DFT results

- Ni2P2Th in P4/nmm, No. 129: r²SCAN volume 15 A^3/atom
- Ge2O7Y2 in C2/m, No. 12: r²SCAN mass per unit volume 4.64 g/cm³, energy relative to the most stable decomposition products 32 meV per atom, energy of cohesion 6.06 eV atom⁻¹
- MAX-phase CGaTi2, O at infinite dilution: r²SCAN solution energy of O on the C site -5.57 eV, ΔH_sol(O on C site) at saturation -0.25 eV, change in supercell volume on replacing one carbon atom with oxygen -3.8 Å³
- O5STi(011) surface in C2/c, No. 15: r²SCAN surface energy per unit area 0.6 J/m²
- HoPtGe in Pnma: r²SCAN (remark: 4f levels left out) computed bandgap 0.0 eV
- Nb2Si(103) surface in I4/mcm, No. 140: r²SCAN WF 3.9 eV
- Au2Ga2SeTe3 in C2, No. 5: r2SCAN+rVV10 volume 28 A^3/atom
- C4Nb4Ti in I4/m, No. 87: GGA-PBEsol mass per unit volume 7.20 g/cm³, energy relative to the most stable decomposition products 18 meV per atom, D(E_F) 0.52 per eV per atom
- YAl2 in Fd-3m: r2SCAN, harmonic frequency of the lowest-lying optic mode at the Brillouin-zone centre (r²SCAN, imaginary taken as negative) 163 cm-1, r2SCAN frequency of the highest-lying Γ phonon before the LO-TO correction 391 cm-1, lowest phonon frequency at cell-doubling wave vectors from r2SCAN (negative values denote imaginary modes) 114 cm-1, frequency of the most unstable phonon mode from r2SCAN (negative, or 0 if all modes are stable) 0 cm-1, highest phonon frequency calculated with r2SCAN 391 cm-1, average phonon frequency (r2SCAN) 209 cm-1
- ErNiSi2 in Cmcm, No. 63: r²SCAN (remark: 4f moments left out) net magnetic moment μ 0.0 Bohr magnetons per atom
- Ba3BrO2 in P21/m, No. 11: r²SCAN ΔE_f -2.5 eV atom⁻¹
- C5HfZr4 in I4/mmm, No. 139, hydrogen interstitial defect (H_i): r²SCAN single-atom hydrogen binding energy in the host -0.61 eV, relaxation volume Ω_rel of an interstitial hydrogen atom 2.8 Å³, M_tot(host cell + one H atom) − M_tot(host cell) 0.00 μ_B
- K2TeSe3 in P21/c, (100) surface: r²SCAN r2SCAN energy change on adsorption of CH4 without dissociation -0.09 eV
- CaLu2N4Zr in Fmm2, No. 42: HSE06 computed smallest valence-to-conduction band separation at the same k-point 1.55 eV, computed band gap with SOC 1.51 eV
- rutile SnO2 in P42/mnm: derived from HSE06, and from the study of doping limits (r2SCAN, against HSE06's band edges) energy difference between the n-type and p-type doping limits 4.86 eV
- Cd3Te2Se in Cc: HSE06+D3 ΔE_f -0.5 eV atom⁻¹
- CrB-type SiY, fluorine interstitial defect (F_i): r²SCAN single-atom fluorine binding energy in the host 4.43 eV, relaxation volume Ω_rel of an interstitial fluorine atom 7.0 Å³, M_tot(host cell + one F atom) − M_tot(host cell) 0.00 μ_B
- ZnAl2O4 spinel in Fd-3m: HSE06 volume 9 A^3/atom; vs measured: volume = 9.44 Å³/atom (diffraction)
- PPtY in P-6m2, No. 187: r²SCAN mass per unit volume 9.16 g/cm³, energy relative to the most stable decomposition products -70 meV per atom, energy of cohesion 5.91 eV atom⁻¹, D(E_F) 0.36 per eV per atom
- BaLu2O4 in Pnma, No. 62: r²SCAN ΔE_f -3.6 eV atom⁻¹
- alpha-Be17Ti2: r²SCAN compression modulus 130 GPa
- FeGdSi(001) surface in P4/nmm, No. 129: r²SCAN surface energy per unit area 0.9 J/m²
- InLa3Te6(021) surface in Cmc21, No. 36: r²SCAN surface energy per unit area 0.4 J/m²
- melilite-type Ca2O7Si2Zn: DD-r2SCANH with spin-orbit coupling excess of the smallest direct bandgap over the fundamental bandgap at the DD-r2SCANH level 0.37 eV
- CoFe4(112) surface in I4/mmm, No. 139: r²SCAN WF 4.2 eV
- B36PtSc8Ti9(10-11) surface in R-3m, No. 166: r²SCAN surface energy per unit area 3.1 J/m²
- B2Ir3 in Fdd2, No. 43: GGA-PBEsol ΔE_f -0.2 eV atom⁻¹
- Ag5Mg2Sn in Pbam, No. 55: r2SCAN+rVV10 volume 18 A^3/atom
- AgK in R-3m, No. 166: r²SCAN ΔE_f 0.0 eV atom⁻¹
- As4S5 in P21/m, No. 11: r2SCAN+rVV10 volume 25 A^3/atom; vs measured: volume = 25.16 Å³/atom (diffraction)
- TaNb4C4 in I4/m, interstitial B: r²SCAN single-atom boron binding energy in the host 1.03 eV, relaxation volume Ω_rel of an interstitial boron atom 4.7 Å³, M_tot(host cell + one B atom) − M_tot(host cell) 0.00 μ_B
- NSnZr2(10-10) surface in P63/mmc, No. 194: r²SCAN (remark: on (10−10), O next to Zr, H to N) r2SCAN dissociative adsorption energy of H2O (adjacent fragments) -0.63 eV